According to HSE06+D3, fluorine (F) in Fmmm (at 1 GPa) (remark: doubtful: two programs disagree under rVV10) has a computed smallest direct gap of 5.807 eV.
At the hybrid DFT (HSE06) level, ordered In$_{0.4}$Sc$_{0.4}$Al$_{0.2}$N in R3m shows a computed smallest direct gap of 2.747 eV and a harmonic mean of the directional hole effective masses of 0.561 m₀.
According to hybrid DFT (HSE06), Ba2InBiO6 in R-3 has a computed smallest direct gap of 1.487 eV.
According to PBE0, ordered Zn$_{0.5}$Cd$_{0.5}$SnP$_{1.5}$Sb$_{0.5}$ in P1 has a computed smallest direct gap of 1.550 eV.
In the lab, GaAl2N3 (alloy, P63mc) shows a band gap of 4.87 eV (film, optical transmittance and reflectance). At the DFT (r2SCAN) level, GaAl$_2$N$_3$ in P4/nmm (+2.4% biaxial strain in the (110) plane, other dimensions held) shows a computed smallest direct gap of 2.638 eV.
According to r2SCAN+SOC, ordered Mg$_{0.6}$Hg$_{0.4}$Te in R3m (at 4 GPa) has a computed smallest direct gap of 0.790 eV.
According to hybrid DFT (HSE06), ordered Mg$_{0.6}$Zn$_{0.4}$O in I4/mmm (at 12 GPa) has a computed smallest direct gap of 5.418 eV.
In experiments on AlN (F-43m), the smallest direct gap is 5.93 eV (film, spectroscopic ellipsometry). At the hybrid DFT (HSE06) level, cubic aluminum nitride in F$\bar{4}$3m (+3% biaxial strain in the (001) plane) shows a computed smallest direct gap of 5.144 eV.
According to hybrid DFT (HSE06), ordered SnS$_{0.25}$Se$_{0.25}$Te$_{0.5}$ in R3m (+1.2% biaxial strain in the (11-20) plane) has a computed smallest direct gap of 0.430 eV.
According to DFT (r2SCAN), Na₂MgSiTe₄ in I4̄ (remark: doubtful: it relaxed to a cell whose proportions differ from the given one's by over 8%) has a computed smallest direct gap of 2.225 eV.
At the r2SCAN+rVV10 level, ordered SrS$_{0.5}$Te$_{0.5}$ in P4/mmm shows a computed smallest direct gap of 2.275 eV.
At the evGW0@PBEsol level, KLi2F3 in Immm (-1.6% biaxial strain in the (010) plane) shows a computed smallest direct gap of 11.85 eV.